| Crystal | Symmetry | Case | measured | Functional | Remark | Result |
|---|---|---|---|---|---|---|
| In3Ga2AlN6 | Cm | +1.2% shear strain between [001] and [010] | - | PBE | - | E_strained − E_unstrained 0.416 meV per atom; shear stress 0.819 GPa |
| Tl3AsSe2S | Cm, no. 8 | +0.8% strain applied along the [001] axis | - | LDA | doubtful: the gap is so narrow that the bands may be inverted | electron effective mass m* 0.32 mₑ |
| Ga2InP3 | P6_3mc, no. 186 | - | - | PBEsol+D3 | - | average volume per atom 22 Å^3/atom |
| orthorhombic magnesium silicon nitride | - | -2% strain applied along the [100] axis | unstrained MgSiN2 (Pna21): band gap = 5.6 eV (X-ray emission and absorption) | PBEsol | - | calculated E_gap 4.1 eV |
| wurtzite beryllium sulphide | - | - | BeS (ZnS type, F-43m): density = 2.36 g/cm³ | PBEsol | - | density ρ 2.402 g/cm³; ⟨d_NN⟩ 2.095 Å; lattice parameter along the a axis 3.413 Å; c lattice constant 5.627 Å; mean distance d_avg of the 4 nearest atoms from the Be site 2.097 Å |
| AuInS | Pma2, no. 28 | - | - | r2SCAN+rVV10 | doubtful: it relaxed to a cell whose proportions differ from the given one's by over 8% | N(E) within ~0.4 eV of E_F 0.186 states/eV per atom |
| WTi3O8 | C2/m | +2% biaxial strain in the (001) plane | - | PBEsol | doubtful | average volume per atom 11 Å^3/atom |
| Cs3ZnCl5 | I4/mcm | +0.5% uniaxial strain along [100] | unstrained Cs3ZnCl5 (I4/mcm): volume = 34.39 Å³/atom (292 K, diffraction) | SevenNet-l3i5 (machine-learned potential) | - | average volume per atom 37 Å^3/atom |
| TiCuO2 | R-3m, no. 166 | - | - | CHGNet 0.3.0 (machine-learned potential) | - | lowest optical phonon frequency at Γ (imaginary shown as negative) 105.6 cm⁻¹ |
| GaCu2ScO4 | P-3m1, no. 164 | - | - | HSE06 | - | calculated E_gap 2.6 eV |
| MnReYbSb2 | P3m1, no. 156 | - | - | SCAN | doubtful; 4f moments left out | total magnetic moment per atom 0.5 μ_B/atom |
| VO2 | Fm-3m | - | VO2 (P21/c): density = 4.65 g/cm³ | PBE | - | density ρ 5.096 g/cm³; ⟨d_NN⟩ 2.063 Å; lattice parameter along the a axis 4.764 Å; min. NN distance for V 2.063 Å |
| HfSi3C2Ge2 | P3m1, no. 156 | at 3 GPa | - | PBE | - | calculated E_gap 0.0 eV |
| wurtzite GaAs | P63mc | - | GaAs (F-43m): volume = 22.59 Å³/atom (diffraction) | WC | - | average volume per atom 23 Å^3/atom |
| MgZn4O5 | Cm | -2% biaxial strain in the (100) plane | - | PBE | - | harmonic mean of the directional hole effective masses 0.549 mₑ; E_strained − E_unstrained 5.913 meV per atom; ⟨σ_∥⟩ (tension positive) -3.695 GPa |
| Ti3HfO8 | C2/m, no. 12 | +4.5% (100) biaxial strain | - | MACE-MPA-0+D3(BJ) (machine-learned potential) | - | average volume per atom 11 Å^3/atom |
| α-aluminum orthophosphate | - | +2% (0001) biaxial strain | - | PBE | - | electron effective mass m* 0.52 mₑ |
| AlScCu2O4 | P-3m1, no. 164 | at the lattice parameters of Cu2GaAlO4 | - | GW (G0W0@PBEsol) | - | calculated direct band gap 3.227 eV |
| GaIn3Se3S | P3m1, no. 156 | - | - | SevenNet-l3i5+D3(BJ) (machine-learned potential) | - | average volume per atom 28 Å^3/atom |
| Rb2MoO4 | Fd-3m | - | Rb2MoO4 (C2/m): formation enthalpy = -1493.7 kJ/mol | LDA | - | formation energy from the elements -2.3 eV per atom |
| MoTiSi4 | Amm2, no. 38 | +1.6% strain applied along the [100] axis | - | PET-OMAD-S (machine-learned potential) | - | average volume per atom 14 Å^3/atom |
| Cr2WTiC2 | P4mm, no. 99 | - | - | PBEsol | - | lattice parameter along the a axis 3.021 Å; c lattice constant 7.005 Å; density ρ 9.344 g/cm³; ⟨d_NN⟩ 1.980 Å |
| Ga5P4Sb | I-4 | - | - | MACE-MPA-0 (machine-learned potential) | - | stiffness matrix element C44 51.58 GPa; Poisson's ratio (Voigt–Reuss–Hill average) 0.261; empirically estimated Vickers hardness 6.382 GPa; longitudinal sound speed in the polycrystalline material 5.450 km/s; transverse acoustic velocity v_T in polycrystalline form 3.097 km/s; elastic Debye temperature θ_D 363.7 K |
| Al5BN6 | R3, no. 146 | - | - | HSE06@PBE | - | calculated direct band gap 5.780 eV |